Computed values

With DFT (PBEsol), we obtain for BiLiO$_3$ (R$\bar{3}$c) a volume of 12.0 Å³ per atom. With PET-OMat-S (machine-learned potential), we obtain for InV$_3$O$_6$ (R3) a volume of 11.3 Å³ per atom. With PET-OMAD-S (machine-learned potential), we obtain for TaTiGe$_2$Si$_2$ (C2) a volume of 14.8 Å³ per atom. Calculations on TiSe (P6$_3$/mmc) (biaxial ε$_∥$ = -2.4%, (0001) plane) with rev-vdW-DF2 yield a volume of 16.5 Å³ per atom. In the lab, unstrained TiSe (P63/mmc) shows a volume of 17.06 Å³/atom (diffraction). With CHGNet 0.3.0 (machine-learned potential), we obtain for WC (P63/mmc) (at 10 GPa) a volume of 10.4 Å³ per atom. Measurements on WC (P-6m2) at ambient pressure find a volume of 10.32 Å³/atom (diffraction). With DFT (PBEsol), we obtain for CdPbTe$_2$ (Pmn2$_1$) a volume of 30.9 Å³ per atom. Calculations on ordered In$_{0.25}$Ga$_{0.75}$S (P3m1) with PBE+D3(BJ) yield a volume of 22.6 Å³ per atom. Calculations on Sr2TaO2S2 (Imm2) with MACE-MPA-0 (machine-learned potential) yield a volume of 19.8 Å³ per atom.